First-principles data

r2SCAN+D4 gives garnet-type Co₃Al₂Si₃O₁₂ an elastic constant C33 of 326 GPa, an elastic constant C44 of 94.9 GPa and an elastic constant C66 of 94.9 GPa. HSE gives Ga2SnGeS6 (Fdd2) a ΔHf of -0.57 eV per atom. In experiments on CuFeS2 (I-42d), the band gap is 0.53 eV (chalcopyrite). HSE predicts that CuFeS2 (I-42d) (on the r2SCAN structure) has a calculated band gap of 1.58 eV. Measurements on CdTe (F-43m) find a volume of 34.01 Å³/atom (diffraction). AFQMC predicts that zinc-blende CdTe (F-43m) (on the r2SCAN+rVV10 structure) (remark: in a supercell of 8 atoms, carried to the infinite crystal by the RPA) has a volume per atom of 34.2 Å³ per atom. In the lab, LaSi2 (I41/amd) shows a formation enthalpy of -44.4 kcal/mol (298 K). MS2 predicts that alpha-ThSi2-type LaSi2 (I41/amd) has a ΔHf of -0.58 eV per atom. When Ni2SiO4 (Fd-3m) is measured, a = 8.044 Å (spinel, single crystal, single-crystal X-ray diffraction). vdW-DF-cx predicts that nickel(II) orthosilicate spinel has a unit-cell parameter a of 8.044 Å. In the lab, V4O7 (P-1) shows a formation enthalpy of -2657 kJ/mol, or -2.503 eV/atom (298 K). MS2 predicts that V4O7 (P-1) has a ΔHf of -2.57 eV per atom. As measured, CoP (Pnma) has a volume of 11.66 Å³/atom (diffraction). GGA-PBEsol predicts that CoP (Pnma) has a volume per atom of 11.1 Å³ per atom. GGA-PBEsol gives BaGa₂Si₂O₈ (No. 15) a ΔHf of -2.60 eV per atom. PBE+D3 predicts that BiVO₂(SeO₃)₂ (No. 14) has a unit-cell parameter a of 6.818 Å, a b-axis lattice constant of 7.179 Å, a unit-cell edge length c of 27.314 Å and a lattice angle β of 90.10 deg. HSE predicts that Mo2S3 (P21/m) has a magnetic moment per atom of 0.07 μ_B/atom. HSE gives cadmium tin phosphide chalcopyrite a volume per atom of 25.4 Å³ per atom. Experimentally, SrTa2O6 (Pnma) has a = 11.013, b = 7.632, c = 5.621 Å (diffraction, on the paper's own axes). GGA-PBE predicts that SrTa2O6 (Pnma) has a unit-cell parameter a of 11.162 Å, a b-axis lattice constant of 7.701 Å and a unit-cell edge length c of 5.668 Å. PBE+D3 gives hexagonal iron germanide a ΔHf of -0.17 eV per atom. PBE+D3 predicts that K3Cr2P3S12 (P21/c) (remark: it relaxed far from the starting structure; in its own antiferromagnetic order) has a magnetic moment per atom of 0.00 μ_B/atom. rev-vdW-DF2 gives cesium tin triiodide (CsSnI₃) (No. 62) (remark: it relaxed far from the starting structure) a ΔHf of -0.97 eV per atom. In experiments on MnPd (Pm-3m), the volume is 15.63 Å³/atom (diffraction). revPBE predicts that MnPd (No. 221) has a volume per atom of 15.0 Å³ per atom. Experiment gives ScAu2 (I4/mmm) a = 3.508, c = 8.725 Å (MoSi2 type). rev-vdW-DF2 predicts that ScAu₂ (No. 139) has a unit-cell parameter a of 3.539 Å and a unit-cell edge length c of 8.755 Å. HSEsol gives orthorhombic potassium thioantimonate a ΔHf of -0.99 eV per atom. revTPSS predicts that dhcp lanthanum has an elastic constant C33 of 56.6 GPa, an elastic constant C44 of 14.9 GPa and an elastic constant C66 of 16.1 GPa. As measured, SrCu2O2 (I41/amd) has a band gap of 3.2 eV (p-type). r2SCAN+D4 predicts that SrCu₂O₂ (No. 141) has a calculated band gap of 2.07 eV. B3LYP gives NbRh3 (Pm-3m) a polycrystalline shear modulus G of 147 GPa, an orientation-averaged Young's modulus of 369 GPa, a Poisson's ratio (polycrystalline average) of 0.257, an elastic constant C11 of 409 GPa, an elastic constant C12 of 176 GPa and an elastic constant C13 of 176 GPa. Experimentally, CuCrO2 (R-3m) has a bulk modulus of 156 GPa (3-layer polytype, powder, synchrotron XRD in diamond anvil cell). BLYP, Reuss's bound, as under hydrostatic pressure gives cuprous chromite (CuCrO₂) (No. 166) a bulk elastic modulus of 130 GPa. CAM-B3LYP gives potassium red bronze (KMo₃O₉) (on the r2SCAN+U structure) a calculated Eg^dir of 3.52 eV.